DFT results

In3Bi2 in P-3m1, on the lattice of In3Sb2 / PBEsol+D3 / electronic density of states near the Fermi level (within about 0.2 eV): 0.397 states/eV per atom
Sr2MnO2Cl2 in I4/mmm / MS1 / largest local magnetic moment (spin contribution): 4.481 Bohr magnetons
SrAl2S4 in I422, +1.6% biaxial strain in the (110) plane / QSGW / theoretical bandgap: 5.9 eV
CaCdZn₂S₄ in Amm2, ε = +1.5% along [100], all other strain components zero / PET-MAD-S 1.6 (machine-learned potential) / strain energy: 1.520 meV/atom / stress along the uniaxial loading direction (positive for tension): 1.367 GPa
PdMgSn in F4̄3m / r2SCAN / softest optical mode frequency at q = 0 (negative if unstable): 153.2 cm⁻¹
Rb₂CaCl₄ in I4/mmm / r2SCAN (remark: without LO-TO splitting) / maximum zone-center phonon frequency (no LO-TO splitting): 303 cm⁻¹
C₂H₂O₄ in P2₁/c, under 3 GPa / r2SCAN+D3(BJ) / mean atomic volume: 8 Å3/atom [expt.: C2H2O4 (P21/c) at ambient pressure: volume = 9.70 Å³/atom (228 K, diffraction)]
RbAsCl₃F in P1, under biaxial strain of -3% in the (001) plane / PBEsol / strain energy: 2.420 meV/atom / average in-plane normal stress (+ tensile, − compressive): -0.455 GPa
Ga₂TeSe in R3m / MACE-MPA-0+D3(BJ) (machine-learned potential) / E_f: -0.4 eV atom⁻¹
CdS in P42/mnm, -3.6% uniaxial strain along [110] / PBEsol (remark: without LO-TO splitting) / maximum zone-center phonon frequency (no LO-TO splitting): 314 cm⁻¹ [expt.: CdS (F-43m): highest zone-centre phonon = 246 cm⁻¹ (film, 4.1 nm, 100 K, in situ resonant Raman)]
GaAl2P3 in Imm2, +2% biaxial strain in the (001) plane / PBEsol / longest Al bond length in the first coordination shell: 2.384 Å / out-of-plane strain normal to (001): -2.023 %
inverse Heusler Mn₂RuSn in F4̄3m / PBEsol+DMFT / maximum PM-phase persistent d-shell moment: 3.648 Bohr magnetons / max. instantaneous d moment: 3.791 Bohr magnetons
Ba2MgS2BrCl in I4mm / PBEsol / longitudinal wave speed cL in a polycrystal: 3.940 km/s / vt (polycrystal): 2.070 km/s / Debye temperature (elastic): 227.9 K
Sn2Pb2STe2Se in Pm / r2SCAN+rVV10 / theoretical bandgap: 0.9 eV
VO in P4/nmm, +2.25% shear strain between [100] and [001] / HSE06 / theoretical bandgap: 0.0 eV
Hf₂Ta₃Pt in R3̄m / PBEsol / softest optical mode frequency at q = 0 (negative if unstable): 80.66 cm⁻¹